DFT results

Compound; Space group; System; Theory; Atomic volume [Å³ per atom]; lab value
TiPdGe; P-62m; +0.5% uniaxial strain along [11-20]; PET-OMat-S (machine-learned potential); 16; unstrained TiPdGe (P-62m): volume = 15.52 Å³/atom (293 K, diffraction)